1. GeBi2Te4, 2D sheet, ε = +2% along the shortest lattice translation, zero transverse strain: r²SCAN hole eff. mass (directional harmonic avg.) 0.542 m_0, strain energy per atom 2.211 meV atom⁻¹, uniaxial stress (tension positive) 1.635 N/m
2. Hf2Mo2CN3 (space group P-6m2), under uniaxial strain of +3% in the [11-20] direction: PET-MAD-S 1.6 (machine-learned potential) volume per atom 11.3 Å³ per atom
3. La2AlGaO6 (space group R-3), at a pressure of 20 GPa: GGA-PBE volume per atom 10.6 Å³ per atom
4. CdI2-type HfSe2: PBE+D3(BJ) unit-cell edge length a 3.715 Å, lattice constant c 6.078 Å, volumetric mass density 7.689 g/cm^3, mean nearest-neighbour distance 2.666 Å, shortest Se–X distance (X in the first shell) 2.666 Å, longest Se–neighbour distance in the first coordination sphere 2.666 Å; vs expt.: a = 3.748, c = 6.159 Å (octahedral coordination), density 7.46 g/cm³
5. SrZnO2 (space group Pnma): GGA-PBEsol (remark: doubtful: this method may have relaxed the cell to another structure than the given one) hole eff. mass (directional harmonic avg.) 1.662 m_0
6. Na2TaBiO6 (space group P4/mmm): revPBE (remark: doubtful) electronic DOS in a window of about ±0.2 eV centered on the Fermi energy 0.127 states/eV per atom
7. wurtzite SiGe (space group P63mc): LDA (VWN) (remark: doubtful: it includes the strain energy of another functional's geometry) ΔE relative to I-4m2 -215.9 meV atom⁻¹
8. PbCl2, 2D sheet: GGA-PBE electron affinity 4.28 eV
9. ZrMn6Al3As3 (space group P-6m2), +1.5% (0001) biaxial strain: SCAN total magnetic moment per atom 1.04 μB per atom
10. SnGe2Se3 (space group P3m1): GGA-PBEsol volumetric mass density 5.981 g/cm^3, mean nearest-neighbour distance 2.751 Å, unit-cell edge length a 4.005 Å, lattice constant c 10.01 Å, average Se-site bond length (first coordination sphere) 2.814 Å
11. perovskite SrSnO3 (space group Pnma): GGA-PBE volume per atom 13.7 Å³ per atom; vs expt.: volume 13.13 Å³/atom (diffraction)
12. delafossite CuRhO2: GW (G0W0 from PBE) calculated Eg^dir 1.773 eV
13. β-TeO3: GGA-PBEsol (remark: doubtful) calculated band gap Eg 1.31 eV; vs expt.: band gap 3.25 eV (VF3-type rhombohedral (phase I, beta-TeO3), powder)
14. HfZrMo2O8 (space group C222): GGA-PBE electronic DOS in a window of about ±0.4 eV centered on the Fermi energy 0.349 states/eV per atom, spin polarization near the Fermi level 74.19 %, maximum spin magnetic moment on a single atom 1.553 μB
15. MoWS4 (space group P-6m2): GFN1-xTB (tight binding) (remark: doubtful: it relaxed to a cell whose proportions differ from the given one's by over 8%) CBM effective mass 0.85 m_0
16. MgZnCu (space group Imma), under uniaxial strain of +3.6% in the [100] direction: GGA-PBE (remark: doubtful) strain energy per atom 7.499 meV atom⁻¹